Simulation summary

Compound; Symmetry; System; expt.; Theory; Remark; Result
monoclinic TaWMo2S8; Pm; neutral sulfur vacancy (site 4 of 8), 24-atom cell; -; optB88-vdW; -; average DOS within approximately ±0.4 eV of the Fermi level 0.318 states/eV per atom
hexagonal strontium nickelate; P63mc; (10-10) slab, 4.6 Å film; -; PET-OMAD-S+D3(BJ) (machine-learned potential); -; surface energy per unit area 0.98 J/m2
tetragonal Pd7InSb2; I4/mmm; -; -; r2SCAN; -; "unit-cell parameter a 4.039 Å; length of lattice vector c 21.96 Å"
tetragonal ditantalum silicide; I4/mcm; tungsten atom occupying a silicon lattice site, 1 in 8; -; MS-B86bl; doubtful: it includes the strain energy of another functional's geometry; substitutional energy 3.05 eV
HfZr3SeTe7; Pm; neutral Te vacancy (site 5 of 7), 24-atom cell, from the pure elements; -; SCAN+rVV10; doubtful: it includes the strain energy of another functional's geometry; E_form 3.15 eV
rhombohedral Nb3Mo3CuAl; R3; platinum atom occupying a copper lattice site, 1 in 4; -; r2SCAN+SOC; doubtful: it includes the strain energy of another functional's geometry; substitutional energy -1.99 eV
orthorhombic In2TiO3; Pnma; (100) slab, 6.0 Å film; -; r2SCAN; -; computed direct gap Eg,dir 2.459 eV
trigonal InAlBP3; P3m1; arsenic atom occupying a phosphorus lattice site (next to 1 B), 1 in 27; -; HSE06; doubtful: it includes the strain energy of another functional's geometry; substitutional energy 0.49 eV
cubic MgRh2In; Fm-3m; (110) slab, 6.6 Å film; -; PBEsol; doubtful; average DOS within approximately ±0.2 eV of the Fermi level 0.684 states/eV per atom
M-yttrium tantalate; -; gallium atom occupying a tantalum lattice site, 1 in 4; undoped YTaO4 (C2/c): optical gap = 5.0 eV (single crystal, absorption edge from Tauc plots of polarized transmittance); DD-RSH-CAM; doubtful; computed width of the largest electronic gap close to EF 3.983 eV
pyrite-type SiN2; -; (001) slab, 8.9 Å film; -; PBEsol; -; ionization energy 5.87 eV
ThCl4; I41/a; (001) surface, 12.8 Å film; -; HSE06; -; "average nearest-neighbor distance 2.687 Å; z_max − z_min of the slab's atomic positions 12.68 Å; closest atom–atom distance 2.541 Å"
tetragonal Zr2Ag3; P4/nmm; (100) slab, 5.2 Å film; -; mBEEF; -; vacuum work function 3.74 eV
monoclinic InGaSe3; Cc; (010) slab, 17.9 Å film; -; r2SCAN; -; ionization energy 6.05 eV
cubic calcium nitride fluoride; Fd-3m; (001) slab, 7.4 Å film; -; r2SCAN+D3(BJ); -; surface energy per unit area 0.87 J/m2
TaSn3S4Se4; P2/m; -; -; HSE06+D3(BJ); -; average DOS within approximately ±0.4 eV of the Fermi level 0.142 states/eV per atom
tetragonal SrAg2SbAs; P4/nmm; (100) slab, 4.6 Å film; -; HISS; -; computed Eg 0.00 eV
tetragonal BaPd4Ge4; I4/m; (001) slab, 9.5 Å film; -; SCAN+rVV10; -; average DOS within approximately ±0.2 eV of the Fermi level 0.570 states/eV per atom
monoclinic SrAg4In8; C2/m; neutral indium vacancy (14-fold site), 26-atom cell, from the pure elements; -; r2SCAN+SOC; doubtful: it includes the strain energy of another functional's geometry; E_form 0.48 eV
ScAu5; -; (010)-cut slab, about 8 Å thick, with Pt for the outermost Au; -; r2SCAN; -; vacuum work function 4.92 eV
hexagonal SrLa2Cu6; P6/mmm; -; -; PET-OMAD-S (machine-learned potential); doubtful: it relaxed to a cell whose proportions differ from the given one's by over 8%; "C44 18.03 GPa; Hill-averaged Poisson ratio 0.364; polycrystalline longitudinal elastic wave velocity vl 3.474 km/s; vt (polycrystal) 1.604 km/s; Debye temperature derived from elastic moduli 198.5 K"
FePtPd2Ni4; Pmmm; neutral Pt-on-Pd antisite, 32-atom cell, from the pure elements; -; r2SCAN; doubtful: it includes the strain energy of another functional's geometry; E_form -0.42 eV
cubic Pd2P; Fm-3m; zinc atom occupying a palladium lattice site, 1 in 16; -; HISS; -; average DOS within approximately ±0.4 eV of the Fermi level 0.408 states/eV per atom
tetragonal Sc3RuPt2; P4/mmm; neutral scandium vacancy (14-fold site), 24-atom cell; -; HSE06; doubtful; average DOS within approximately ±0.4 eV of the Fermi level 0.277 states/eV per atom